Computed values

According to r²SCAN linear response, Monte Carlo, AuNiMn2Sb2 (space group P-4m2) (transition: Curie) has a Curie temperature from linear-response exchange parameters of 554 K.

According to r2SCAN, Hg2Li3CsS4 (space group I-4m2) has a net magnetization of 0.00 μB/atom.

According to r2SCAN, AgBF5 (space group C2/c) has a crystallographic density Dx of 3.51 g/cm^3, a decomposition energy ΔEd (compound minus competing phases) of 11 meV per atom and a cohesive energy of 4.24 eV atom⁻¹.

According to r2SCAN, Mn8ScGe4 (space group P6/mmm) has a net magnetization of 0.00 μB/atom.

At the r2SCAN level, SnHgCa2 (space group Fm-3m) shows a net magnetization of 0.00 μB/atom.

At the r2SCAN level, Bi2EuO4I (space group P4/mmm) shows a V/N of 18.9 Å^3/atom. Experiment gives it a volume of 18.52 Å³/atom (diffraction).

At the r2SCAN level, Rh6Pt3B (space group P-31m) shows a maximum local magnetic moment of 0.31 μ_B, a saturation magnetization of 0.24 T, an absolute value of the spin polarization at EF of 15 % and an E(lowest non-FM order) − E(FM) of 2 meV per magnetic atom.

According to r2SCAN, CuBS2 (space group I-42d) has an ε∞ (r2SCAN) of 7.79.

At the HSE06 level, NbSr2O3N (space group Cmc2_1) shows a V/N of 14.8 Å^3/atom.

At the vdW-DF3-opt2 level, Na2SnBr6 (space group P-31m) shows a crystallographic density Dx of 3.85 g/cm^3 and a decomposition energy ΔEd (compound minus competing phases) of 10 meV per atom.

At the r²SCAN linear response, Monte Carlo level, Rb3NiPd2F9 (space group P4/mmm) shows a Néel point calculated by the linear-response method of 647 K.

According to r2SCAN, Mn2SbAs (space group P-6m2) has a crystallographic density Dx of 6.49 g/cm^3, a decomposition energy ΔEd (compound minus competing phases) of 38 meV per atom, a cohesive energy of 3.27 eV atom⁻¹ and a density of states at the Fermi level of 0.42 per eV per atom.

At the r²SCAN+U level, Cr2Fe2Tl2O11 (space group R3m) shows a calculated minimum direct band gap of 0.76 eV.

At the r²SCAN+U level, TcCoLi2O4 (space group C2) shows a calculated E_gap of 1.39 eV.

At the r2SCAN level, Mn3Ti2O8 (space group C2/m) shows a maximum local magnetic moment of 3.95 μ_B, a saturation magnetization of 0.00 T and an E(lowest non-FM order) − E(FM) of -30.5 meV per magnetic atom.

According to PBE, Ta4Cr2O13 (space group C2/m) has a crystallographic density Dx of 6.80 g/cm^3 and a cohesive energy of 6.85 eV atom⁻¹.